Task: estimate the DFT (r2SCAN) result for Sr2HfTiO6 [Amm2] (+1.5% biaxial strain in the (001) plane) (remark: doubtful).
Answer: effective mass of electrons 2.93 m₀

Task: estimate the DFT (PBEsol) result for NaCuH₂O₂ [C2].
Answer: crystal density 3.052 g/cc, average nearest-neighbour interatomic distance 1.348 Å, a-axis length 6.826 Å, unit-cell edge length c 3.460 Å, β (conventional cell) 106.2 degrees and mean distance between the sodium site and the 12 closest atoms 2.592 Å

Q: What does PET-MAD-S 1.6 (machine-learned potential) give for LaGaAlSb3 [P3m1]?
A: The min. optical phonon freq. at Γ (imag. as negative) is 30.86 cm^-1.

Task: estimate the DFT (PBEsol) result for zirconium niobium oxide (ZrNbO₄) [P4/mmm] (+2.4% uniaxial strain along [001]).
Answer: near-Fermi-level density of states (DOS, window half-width ≈ 0.2 eV) 0.761 states/eV per atom

Task: estimate the DFT (PBE) result for PbSi3C3Sn [Pmm2].
Answer: ΔHf 0.34 eV/atom

Task: estimate the DFT (PBE) result for manganese iron vanadium oxide (Mn₂FeVO₆) [P4/mmm] (remark: doubtful: it includes the strain energy of another functional's geometry).
Answer: ΔHf -1.35 eV/atom

When InGaO3 (β-Ga2O3 type, C2/m) is measured, the band gap is 3.3 eV (approximate).
Task: estimate the DFT (PBEsol) result for InGaO3 [R-3].
Answer: computed minimum direct energy gap 1.603 eV

Q: What does DFT (PBEsol) give for scandium gallium nitride (ScGaN₂) [R3̄m]?
A: The average volume per atom is 10.3 Å³/atom.

Q: What does rVV10 give for Ge₂SbInSe₅ [P3m1]?
A: The crystal density is 5.584 g/cc, the average nearest-neighbour interatomic distance is 2.815 Å, the a-axis length is 4.075 Å, the unit-cell edge length c is 16.06 Å and the mean distance between the Se site and its first-shell neighbors is 2.888 Å.

Q: What does SevenNet-0 (machine-learned potential) give for La₂S₂Te [I4/mmm] (at 2 GPa)?
A: The average volume per atom is 29.2 Å³/atom.

Q: What does MACE-MPA-0 (machine-learned potential) give for Mg3Zn5S4Se4 [Pm] (+1.5% uniaxial strain along [010], other dimensions held)?
A: The energy difference ΔE with respect to the unstrained lattice is 1.438 meV/atom and the applied uniaxial stress (σ > 0 for tension) is 1.306 GPa.

Task: estimate the DFT (PBEsol) result for the Ca-La-Hf-Zn compound CaLa₂HfZn₄ [R3̄m].
Answer: average volume per atom 22.6 Å³/atom

Task: estimate the r2SCAN+rVV10 result for TaAsF [P3m1] (on the lattice of TaPF).
Answer: computed Eg 0.00 eV

Q: What does DFT (PBEsol) give for orthorhombic BaTiO₃ (-1.6% biaxial strain in the (001) plane)?
A: The maximum first-shell bond length around barium is 2.952 Å and the strain along the (001) plane normal is 0.898 %.

Task: estimate the PET-MAD-S 1.6 (machine-learned potential) result for tungsten molybdenum titanium silicide (W₂MoTiSi₅) [Cm].
Answer: ΔHf -0.31 eV/atom

As measured, unstrained CdAl2Te4 (I-4) has a = 6.011, c = 12.21 Å (powder). As measured, unstrained CdAl2Te4 (defect chalcopyrite (uncertain), I-4) has a density of 5.1 g/cm³.
Q: What does DFT (PBE) give for defect chalcopyrite CdAl2Te4 [I-4] (+2% uniaxial strain along [100])?
A: The unit-cell edge length c is 11.84 Å, the crystal density is 4.729 g/cc, the average nearest-neighbour interatomic distance is 2.693 Å, the shortest Cd–X distance (X in the first shell) is 2.883 Å, the maximum first-shell bond length around cadmium is 2.883 Å and the mean lateral strain ε_lat is -0.574 %.